{"compound": "Nb4SeTe7", "space_group": "Pm, monoclinic", "method": "PBE+D3(BJ)", "density [g/cm³]": 7.483, "mean distance to the nearest neighbour [Å]": 2.757, "lattice constant a [Å]": 6.597, "lattice constant b [Å]": 3.451, "lattice constant c [Å]": 13.10, "β of the conventional cell [°]": 90.88}
{"compound": "rock-salt cerium monotelluride", "system": "biaxial ε∥ = -1.5%, (001) plane", "method": "DFT (PBEsol)", "density [g/cm³]": 7.568, "mean distance to the nearest neighbour [Å]": 3.069, "shortest distance from Ce to its first shell of neighbours [Å]": 3.069, "longest distance from Ce to its first shell of neighbours [Å]": 3.118, "strain normal to the (001) plane [%]": 0.044}
{"compound": "SbGaP2", "space_group": "P3m1, trigonal", "method": "DFT (PBEsol)", "density [g/cm³]": 4.400, "mean distance to the nearest neighbour [Å]": 2.447, "lattice constant a [Å]": 3.810, "lattice constant c [Å]": 15.22, "mean distance from the Sb site to its 4 nearest neighbours [Å]": 2.714}
{"compound": "Ni2PdIrSi4", "space_group": "Pm, monoclinic", "method": "DFT (PBEsol)", "density [g/cm³]": 8.318, "mean distance to the nearest neighbour [Å]": 2.330, "lattice constant a [Å]": 5.264, "lattice constant b [Å]": 3.401, "lattice constant c [Å]": 5.893, "β of the conventional cell [°]": 90.26}
{"compound": "Ni4ZrSrSi4", "space_group": "P4mm, tetragonal", "method": "DFT (PBE)", "density [g/cm³]": 5.758, "mean distance to the nearest neighbour [Å]": 2.435, "lattice constant a [Å]": 3.934, "lattice constant c [Å]": 9.801, "mean distance from the Ni site to its first shell of neighbours [Å]": 2.326}
{"compound": "CoTiSi", "space_group": "Pnma, orthorhombic", "method": "DFT (PBEsol)", "density [g/cm³]": 5.883, "mean distance to the nearest neighbour [Å]": 2.373, "lattice constant a [Å]": 6.059, "lattice constant b [Å]": 3.680, "lattice constant c [Å]": 6.830, "mean distance from the Ti site to its 15 nearest neighbours [Å]": 2.820, "lab value": "a = 6.1 Å (powder, Guinier X-ray diffraction, on the paper's own axes)"}
{"compound": "PtNa2C2", "space_group": "P-3m1, trigonal", "method": "DFT (PBEsol)", "density [g/cm³]": 4.848, "mean distance to the nearest neighbour [Å]": 1.962, "lattice constant a [Å]": 4.504, "lattice constant c [Å]": 5.170, "mean distance from the Na site to its 3 nearest neighbours [Å]": 2.657, "lab value": "a = 4.503, c = 5.205 Å (powder)"}
{"compound": "tantalum(IV) telluride", "space_group": "P63/mmc, hexagonal", "method": "PBE+D3(BJ)", "density [g/cm³]": 9.355, "mean distance to the nearest neighbour [Å]": 2.789, "lattice constant a [Å]": 3.626, "lattice constant c [Å]": 13.60, "mean distance from the Te site to its 3 nearest neighbours [Å]": 2.789, "lab value": "TaTe2 (C2/m): density = 9.4 g/cm³"}
{"compound": "Bi4Mg4CaBa", "space_group": "P2/m, monoclinic", "method": "DFT (PBEsol)", "density [g/cm³]": 5.844, "mean distance to the nearest neighbour [Å]": 3.012, "lattice constant a [Å]": 7.918, "lattice constant b [Å]": 4.807, "lattice constant c [Å]": 8.291, "β of the conventional cell [°]": 90.30}
{"compound": "WTeO6", "space_group": "P4/mmm, tetragonal", "method": "DFT (PBE)", "density [g/cm³]": 6.038, "mean distance to the nearest neighbour [Å]": 1.911, "lattice constant a [Å]": 3.828, "lattice constant c [Å]": 7.645, "mean distance from the Te site to its 6 nearest neighbours [Å]": 1.915}
{"compound": "Pt2Te2SeS", "space_group": "Pm", "method": "DFT (PBE)", "density [g/cm³]": 9.204, "mean distance to the nearest neighbour [Å]": 2.567, "lattice constant a [Å]": 5.169, "lattice constant b [Å]": 3.904, "lattice constant c [Å]": 6.763, "β of the conventional cell [°]": 90.17}
{"compound": "AlIn4BAs6", "space_group": "C222, orthorhombic", "method": "DFT (PBE)", "density [g/cm³]": 5.181, "mean distance to the nearest neighbour [Å]": 2.437, "lattice constant a [Å]": 5.838, "lattice constant b [Å]": 17.78, "lattice constant c [Å]": 5.845, "mean distance from the B site to its 4 nearest neighbours [Å]": 2.181}
{"compound": "cobalt monogermanide", "space_group": "Pm-3m, cubic", "method": "DFT (PBE)", "density [g/cm³]": 8.701, "mean distance to the nearest neighbour [Å]": 2.536, "lattice constant a [Å]": 2.928, "mean distance from the Co site to its 8 nearest neighbours [Å]": 2.536, "lab value": "CoGe (Ni3Sn4 type, C2/m): density = 8.24 g/cm³ (pycnometric)"}
{"compound": "BiLiSe3", "space_group": "R-3c, rhombohedral", "method": "DFT (PBEsol)", "density [g/cm³]": 6.249, "mean distance to the nearest neighbour [Å]": 2.531, "lattice constant a [Å]": 7.708, "mean distance from the Se site to its 3 nearest neighbours [Å]": 2.736}
{"compound": "CuPbS2", "space_group": "P4/mmm, tetragonal", "method": "r2SCAN meta-GGA", "density [g/cm³]": 6.786, "mean distance to the nearest neighbour [Å]": 2.667, "lattice constant a [Å]": 3.920, "lattice constant c [Å]": 5.334, "mean distance from the S site to its 6 nearest neighbours [Å]": 2.737}
{"compound": "C3Si5", "space_group": "Pmm2, orthorhombic", "method": "DFT (PBEsol)", "density [g/cm³]": 2.879, "mean distance to the nearest neighbour [Å]": 1.935, "lattice constant a [Å]": 3.191, "lattice constant b [Å]": 3.245, "lattice constant c [Å]": 9.830, "mean distance from the C site to its 4 nearest neighbours [Å]": 1.885}
{"compound": "elemental antimony", "space_group": "P4/mmm, tetragonal", "method": "DFT (PBEsol)", "density [g/cm³]": 7.055, "mean distance to the nearest neighbour [Å]": 3.046, "lattice constant a [Å]": 3.067, "lattice constant c [Å]": 3.046, "mean distance from the Sb site to its 6 nearest neighbours [Å]": 3.060, "lab value": "Sb (hexagonal, R-3m): density = 6.69 g/cm³ (293 K)"}
{"compound": "BeS2", "space_group": "Cccm, orthorhombic", "method": "DFT (PBEsol)", "density [g/cm³]": 1.963, "mean distance to the nearest neighbour [Å]": 2.081, "lattice constant a [Å]": 5.380, "lattice constant b [Å]": 7.487, "lattice constant c [Å]": 6.143, "mean distance from the Be site to its 8 nearest neighbours [Å]": 2.717}
{"compound": "InGa4P2Bi3", "space_group": "R3m, rhombohedral", "method": "DFT (PBEsol)", "density [g/cm³]": 6.448, "mean distance to the nearest neighbour [Å]": 2.527, "lattice constant a [Å]": 4.279, "lattice constant c [Å]": 52.76, "mean distance from the Bi site to its 4 nearest neighbours [Å]": 2.706}
{"compound": "SnSi3", "space_group": "P3m1, trigonal", "method": "r2SCAN meta-GGA", "density [g/cm³]": 3.590, "mean distance to the nearest neighbour [Å]": 2.437, "lattice constant a [Å]": 4.025, "lattice constant c [Å]": 13.38, "mean distance from the Sn site to its 4 nearest neighbours [Å]": 2.544}
{"compound": "CaLiF3", "space_group": "Cmcm, orthorhombic", "method": "DFT (PBE)", "density [g/cm³]": 2.610, "mean distance to the nearest neighbour [Å]": 2.155, "lattice constant a [Å]": 3.220, "lattice constant b [Å]": 10.11, "lattice constant c [Å]": 8.130, "mean distance from the Ca site to its 6 nearest neighbours [Å]": 2.261}
{"compound": "rock-salt ZnS", "space_group": "Fm-3m", "method": "DFT (PBE)", "density [g/cm³]": 4.891, "mean distance to the nearest neighbour [Å]": 2.548, "lattice constant a [Å]": 5.096, "shortest distance from Zn to another atom [Å]": 2.548, "lab value": "ZnS (phase not stated): density = 4.04 g/cm³"}
{"compound": "scandium orthoaluminate", "space_group": "R32, rhombohedral", "method": "DFT (PBE)", "density [g/cm³]": 3.864, "mean distance to the nearest neighbour [Å]": 1.971, "lattice constant a [Å]": 5.105, "lattice constant c [Å]": 13.70, "mean distance from the Sc site to its 6 nearest neighbours [Å]": 2.122, "lab value": "ScAlO3 (perovskite, Pnma): density = 4.28 g/cm³"}
{"compound": "PdCo2RuSi8", "space_group": "P4/mmm, tetragonal", "method": "DFT (PBEsol)", "density [g/cm³]": 5.524, "mean distance to the nearest neighbour [Å]": 2.327, "lattice constant a [Å]": 5.319, "lattice constant c [Å]": 5.844, "mean distance from the Pd site to its 8 nearest neighbours [Å]": 2.492}